First-principles data

InAtBr (Cm) was studied in r2SCAN+rVV10, where its volume equals 40.2 Å³ per atom.

tetragonal Au2PbF8 (I422, no. 97) was studied in r2SCAN meta-GGA, where its volume equals 16.8 Å³ per atom.

Within r2SCAN meta-GGA, Sr3Pd4Al2 (C2/m) is found to have a volume of 23.6 Å³ per atom.

Within r2SCAN meta-GGA, tetragonal Sn3NiBa (I4mm, no. 107) is found to have a volume of 25.6 Å³ per atom.

Within r2SCAN meta-GGA, orthorhombic Fe4Zr2ScGe4 (Immm, no. 71) is found to have a volume of 15.8 Å³ per atom.

monoclinic Ge14Si17P (Pm, no. 6) was studied in r2SCAN meta-GGA, where its volume equals 21.1 Å³ per atom.

Sc3MgO (Cm) was studied in r2SCAN meta-GGA, where its volume equals 20.0 Å³ per atom.

Within r2SCAN meta-GGA, trigonal Al2YbSi2O8 (P-3c1, no. 165) is found to have a volume of 13.0 Å³ per atom.

Within r2SCAN+rVV10, orthorhombic N2H8S2O5 (Pnma, no. 62) is found to have a volume of 9.1 Å³ per atom. Measurements on it find a volume of 9.61 Å³/atom (diffraction).

triclinic Na2Mg5P4O16 (P-1, no. 2) was studied in r2SCAN meta-GGA, where its volume equals 11.2 Å³ per atom. Experiment gives Na2Mg5P4O16 (P-1) a volume of 11.21 Å³/atom (297 K, diffraction).

Within r2SCAN+U, Li2CaCrO4 (I-42m) is found to have a volume of 10.8 Å³ per atom.

Within r2SCAN meta-GGA, monoclinic ZnNi8Ge2 (C2/m, no. 12) is found to have a volume of 11.2 Å³ per atom.